Calculated properties

We ran r2SCAN on LiCaInF6 [P-31c] and found that its calculated band gap is 6.3 eV.

When CdZnTe2 [P3m1] (-0.75% biaxial strain in the (0001) plane) is calculated with HSE06@PBE, the calculated band gap is 1.4 eV.

When CdVO3 [Cmcm] (started as Cmc21) is calculated with LDA, the calculated band gap is 0.0 eV.

We ran GW (G0W0 from PBE) on WSSe [P-3m1] (remark: doubtful) and found that its calculated band gap is 1.2 eV. Measurements on WSSe (P3m1) find an optical gap of 1.9 eV (film, 1 layer, 0 K, photoluminescence).

When Te11Se [C2, #5] (+2% biaxial strain in the (001) plane, other dimensions held) is calculated with PBEsol, the calculated band gap is 0.0 eV.

We ran HSE06@PBE on an atomically thin sheet of ordered In0.5Ga0.5S0.25Se0.75 (-1.5% biaxial strain in its plane) and found that its calculated band gap is 2.8 eV.

When the lithium copper aluminum oxide LiCu3Al4O8 [C2, #5] (-1.5% biaxial strain in the (010) plane) is calculated with PBE0, the calculated band gap is 3.6 eV.

We ran rSCAN on an atomically thin sheet of WPCl (+4% biaxial strain in its plane) and found that its calculated band gap is 0.6 eV.